DFT results

MoTaTi$_{2}$C$_{4}$ (P2/m, #10)
functional: PBEsol
calculated E$_{gap}$: 0.00 eV

alpha-MoO$_{3}$
functional: HSE06
calculated E$_{gap}$: 3.28 eV
measured: band gap = 3.0 eV (orthorhombic layered)

AlLaSr$_{2}$Ge$_{2}$O$_{9}$ (Cmcm, #63)
functional: HSE06
calculated E$_{gap}$: 5.08 eV

Mg2AgAl (Fm-3m)
functional: r2SCAN
calculated E$_{gap}$: 0.00 eV

ZnCuLuAs$_{2}$ (P2/m, #10)
functional: HSE06
calculated E$_{gap}$: 0.26 eV

BiSn$_{3}$CsSb$_{2}$ (Pnma, #62)
functional: HSE06
calculated E$_{gap}$: 0.81 eV

BaLiAsSe$_{3}$ (P-3, #147)
functional: r2SCAN+D3
calculated E$_{gap}$: 2.20 eV

Bi$_{2}$Se$_{2}$S (Pnma, #62)
functional: r2SCAN
calculated E$_{gap}$: 1.34 eV